Simulation summary

In experiments on TiCu (P4/nmm), a = 3.12, c = 5.92 Å (B11). In experiments on TiCu (amorphous), the density is 6.25 g/cm³. With GGA-PBE, we obtain for B11 TiCu a lattice constant a of 3.124 Å, a lattice constant c of 5.913 Å, a density of 6.414 g/cm³, a mean distance to the nearest neighbour of 2.604 Å and a shortest distance between two atoms of 2.567 Å.
Calculations on Si at the P position (Si(P)) in orthorhombic ordered NbAs0.5P0.5 [Imm2, #44] (20% Si) with GGA-PBEsol yield a lattice constant a of 3.378 Å, a lattice constant b of 3.405 Å, a lattice constant c of 11.43 Å, a mean distance from the doped site to its 6 nearest neighbours of 2.580 Å and a change in volume per atom of 0.642 %.
With LDA, we obtain for rhombohedral TiMo3Al3 [R3, #146] a lattice constant a of 11.64 Å and a lattice constant c of 2.680 Å.
With GGA-PBE, we obtain for rhombohedral ordered Al1.5Ga0.5O3 [R3, #146] a lattice constant a of 4.872 Å and a lattice constant c of 13.24 Å.
With GGA-PBE, we obtain for a (10-10) film of Ru (about 12 Å thick) a lattice constant a of 2.719 Å, a lattice constant b of 4.294 Å, a mean distance to the nearest neighbour of 2.636 Å and a height between the outermost atoms of 9.987 Å.
Calculations on monoclinic ordered Hf0.5Ti0.5N [P2/m, #10] with GGA-PBE yield a lattice constant a of 4.412 Å, a lattice constant b of 4.417 Å and a lattice constant c of 6.979 Å.
Calculations on rhombohedral CrGaO3 [R32, #155] with GGA-PBEsol yield a lattice constant a of 4.997 Å and a lattice constant c of 13.34 Å.
In experiments on CsHSO4 (P21/c), a = 7.781, b = 8.147, c = 7.722 Å (single crystal, single-crystal X-ray diffraction, on the paper's own axes). Calculations on monoclinic cesium hydrogen sulfate with r²SCAN yield a lattice constant a of 8.171 Å, a lattice constant b of 5.777 Å, a lattice constant c of 11.05 Å and a β of the conventional cell of 119.2 °.